Calculated properties

- CaV2Si2O8 (P-3c1): r²SCAN maximum local spin moment 1.830 Bohr magnetons
- Ni2O8PbSn2 (R-3m): r²SCAN maximum local spin moment 1.700 Bohr magnetons
- Al2Ca4Mn2O11 (P4/mmm): r²SCAN (remark: not the ground state) maximum local spin moment 2.371 Bohr magnetons
- sarcopside-type Ni3P2O8 (P21/c), at 9 GPa: LDA+U maximum local spin moment 1.716 Bohr magnetons
- NiO6Sr2Te (I4/m): HSE (remark: not the ground state) maximum local spin moment 1.732 Bohr magnetons
- MnC2O6 (P21/c), spins ferromagnetic: revTPSS maximum local spin moment 2.860 Bohr magnetons
- CrNiO4 (Cmcm): GGA-PBEsol maximum local spin moment 1.388 Bohr magnetons
- calcite-type CNiO3: GGA-PBEsol maximum local spin moment 1.542 Bohr magnetons [observed: ordered moment = 1.9 μB (for Ni, at 4.5 K, by neutron diffraction, on a powder)]
- Ba4TiMn3O12 (Cmmm): PBE+U maximum local spin moment 3.510 Bohr magnetons
- HfS8Ti2V (Pmmm): HSE maximum local spin moment 1.424 Bohr magnetons
- V9W4As (P63/mmc): GGA-PBE maximum local spin moment 0.000 Bohr magnetons
- MnO5SiZn2 (P4/nmm): PBE+U maximum local spin moment 4.600 Bohr magnetons
- Cr3Ag4CuO8 (P2): r²SCAN maximum local spin moment 2.840 Bohr magnetons
- AgNi2O4Sb (P4/nmm): r²SCAN maximum local spin moment 1.330 Bohr magnetons
- LiFeBiNbO6 (Pm): WC maximum local spin moment 3.982 Bohr magnetons
- InNiBr3 (Pnma): HSE maximum local spin moment 1.578 Bohr magnetons
- Mn4Se3Te (Pmm2), -3.6% uniaxial strain along [100], other dimensions held: GGA-PBE maximum local spin moment 3.866 Bohr magnetons, E_strained − E_unstrained 8.966 meV atom⁻¹, σ (uniaxial, tension positive) -3.610 GPa
- Cr8Ge3Mn4Si (R-3m): GGA-PBE maximum local spin moment 2.810 Bohr magnetons
- MnO6Sr2Ti (P4/mmm), at 12 GPa: PBE+U (remark: not the ground state) maximum local spin moment 2.868 Bohr magnetons
- AgMnRhF6 (P42nm): PBE+U maximum local spin moment 4.670 Bohr magnetons
- cubic CoF3K: LDA (remark: not the ground state) maximum local spin moment 2.553 Bohr magnetons [observed: ordered moment = 3.3 μB (perovskite, for Co)]
- Ga2GdInO6 (Cm): GGA-PBE maximum local spin moment 6.771 Bohr magnetons
- BrGdO (P4/nmm), -3% biaxial strain in the (001) plane, other dimensions held: HSE maximum local spin moment 6.846 Bohr magnetons
- Al2FeLaO6 (I-42m): SCAN (remark: not the ground state) maximum local spin moment 4.040 Bohr magnetons
- As6Re2V (P2/m): GGA-PBE maximum local spin moment 1.020 Bohr magnetons
- Bi2MnTe4 (R-3m), -4.5% uniaxial strain along [11-20]: r²SCAN maximum local spin moment 4.320 Bohr magnetons [observed: unstrained Bi2MnTe4 (R-3m): ordered moment = 4.04 μB (for Mn, 10 K, neutron powder diffraction)]
- MnS (I-4m2), +2% biaxial strain in the (001) plane: r²SCAN+rVV10 maximum local spin moment 4.264 Bohr magnetons [observed: unstrained MnS (Fm-3m): ordered moment = 4.54 μB (for Mn, at 4.2 K, by neutron diffraction)]
- AuCrS2 (R-3m): PW91 maximum local spin moment 2.741 Bohr magnetons
- BiMnSbTe4, 2D slab: GGA-PBE maximum local spin moment 4.086 Bohr magnetons
- AgBr6K2Mo (Fm-3m): revPBE maximum local spin moment 2.585 Bohr magnetons
- GeMnNi3O7 (P63): r²SCAN maximum local spin moment 2.890 Bohr magnetons
- Ge2Li2Ni2O7 (Ama2): r²SCAN maximum local spin moment 1.670 Bohr magnetons